Crystal  Symmetry  measured  Theory  Mean atomic volume [Å3/atom]
CoZnIn  Pmmm  -  r2SCAN  17.0
K₂RuONBr₅  Pnma  -  r²SCAN+rVV10  26.4
La₆CoAs₂  Pmc2₁  -  r²SCAN+rVV10  27.6
ZnInGaBr₄  P2₁/m  -  r²SCAN+rVV10  30.5
AgGa₅Al₆  C2/m  -  r2SCAN  16.5
ordered Ta₀.₅Nb₀.₅Pd  Pmmm  -  r2SCAN  16.1
K3NpV2Se6  C2/m  -  r²SCAN+rVV10  25.4
FrRbVS₃  C2/m  -  r²SCAN+rVV10  31.8
PrPdSn  Pnma  volume = 23.26 Å³/atom (diffraction)  r2SCAN  23.9
HfMn  Fd3̄m  -  r2SCAN  17.6
Nb₄InSiC₂  P6̄m2  -  r2SCAN  14.9
La4CTe2S  P2/m  -  r²SCAN+rVV10  28.2
orthorhombic perovskite PrInO₃  -  -  r2SCAN  13.9
Sc₅Mo₂C₇  Cmmm  -  r2SCAN  12.6
Sr₄Hf₃IrO₁₂  P1̄  -  r2SCAN  13.3
Mg₅Pt  P6̄2m  -  r2SCAN  18.9
CuNiSbS₄  Imma  -  r2SCAN  18.5
Ca₃Ni₂Al₇  R3̄m  -  r2SCAN  18.6
PuTiBr₆  C2/m  -  r²SCAN+U+rVV10  31.3
AuGeP  C2  -  r2SCAN  20.0
C13H12F3IN2  P-1  -  r²SCAN+rVV10  10.5
Ba₂InSn₇  P4̄m2  -  r2SCAN  32.5
SrCo₂Br₆  C2/c  -  r²SCAN+U+rVV10  30.4
Sc2Zr3Zn3  Immm  -  r2SCAN  19.7